K₂ZnMo₂O₈ (P-3m1); DFT-HSE06; calculated VBM–CBM gap 5.8 eV
Hf₈Ge₃Si₅O₃₂ (P-4); DFT-HSE06; calculated VBM–CBM gap 6.5 eV
CeTe₂I₂ (C2/m); DFT-HSE06; calculated VBM–CBM gap 0.6 eV
Hf₄O₇(CO₃) (P2₁); DFT-r2SCAN; calculated VBM–CBM gap 4.2 eV
Ba₁₆Cu₇ThHfTe₇O₄₈ (Amm2); r2SCAN+U; calculated VBM–CBM gap 0.8 eV
Au3SbS3 (R3c), start: r²SCAN; GW (G0W0@r2SCAN); calculated VBM–CBM gap 2.2 eV
magnesium silicofluoride (R-3); DFT-r2SCAN; calculated VBM–CBM gap 9.0 eV
CaNi₂Ga (Pmma); DFT-r2SCAN; calculated VBM–CBM gap 0.0 eV
Y₂ZnTe₄ (Pnma); DFT-HSE06; calculated VBM–CBM gap 1.7 eV
hafnium trisulphide (P2₁/m); DD-RSH-CAM with spin-orbit coupling; calculated VBM–CBM gap 2.2 eV [experiment: optical gap = 2.8 eV (ZrSe3 type, optical absorption)]
BaBiO2Cl (Cmcm); DFT-HSE06; calculated VBM–CBM gap 4.3 eV [experiment: band gap = 3.71 eV (powder, UV-vis diffuse reflectance)]
GdCuMg₇Hg₂₃Te₃₂ (Cm); DFT-HSE06; calculated VBM–CBM gap 0.8 eV
barium iridium trioxide (Pnma); DFT-HSE06; calculated VBM–CBM gap 0.0 eV [experiment: BaIrO3 (9R, C2/m): optical gap = 0.15 eV (single crystal, approximate, gap opening below the 180 K magnetic transition)]
La₃Ga₃Al₂O₁₂ (Ia-3d); DFT-HSE06; calculated VBM–CBM gap 5.0 eV
Li₂In₄GaAlSb₄Te₄ (P-42m); G0W0 with spin-orbit coupling; calculated VBM–CBM gap 1.1 eV
Pb₁₉SnO₂₀ (P4); DFT-HSE06; calculated VBM–CBM gap 2.0 eV
RbIn3Mo12Te5S7 (Pm); DFT-HSE06; calculated VBM–CBM gap 0.1 eV
Ga₂GeSe₄ (P2₁); DFT-HSE06; calculated VBM–CBM gap 1.9 eV
Sr₇Nb₂O₁₂ (R32); DFT-HSE06; calculated VBM–CBM gap 5.0 eV
Ba₄Ag₂As₂SeS (P-3m1); DFT-HSE06; calculated VBM–CBM gap 1.1 eV
Sr₄Al₂Ge₂S₃ (P-3m1); DFT-HSE06; calculated VBM–CBM gap 0.4 eV
ilmenite-type ZnMnO₃; DFT-HSE06; calculated VBM–CBM gap 3.4 eV
Be₂SnSiAs₄ (I-4); DFT-HSE06; calculated VBM–CBM gap 1.3 eV
AlTi33N36 (P4mm); DFT-r2SCAN; calculated VBM–CBM gap 0.0 eV
GaAlO3 (R3c); DFT-HSE06; calculated VBM–CBM gap 5.9 eV [experiment: GaAlO3 (alloy, R-3c): band gap = 6.45 eV (film, XPS energy-loss onset)]
Li₂SrMo₆Se₆S₂ (P1); DFT-HSE06; calculated VBM–CBM gap 1.9 eV
K₃NaIr₈Zn₄Ge₈ (P4mm); r2SCAN+rVV10; calculated VBM–CBM gap 0.0 eV
BaAu2GeS4 (I222); DD-r2SCANH with spin-orbit coupling; calculated VBM–CBM gap 2.0 eV
Sr₂FeTiO₆ (P4/mmm); r2SCANh; calculated VBM–CBM gap 0.0 eV
carborundum (P-3m1); DFT-HSE06; calculated VBM–CBM gap 2.1 eV [experiment: SiC (α, P63mc): band gap = 2.9 eV (indirect, approximate)]
Zn₃BeTe₄ (Cmcm); HSE06 with spin-orbit coupling; calculated VBM–CBM gap 2.1 eV
Bi₄Si₃S₁₂ (I-43d); r2SCAN+rVV10; calculated VBM–CBM gap 1.9 eV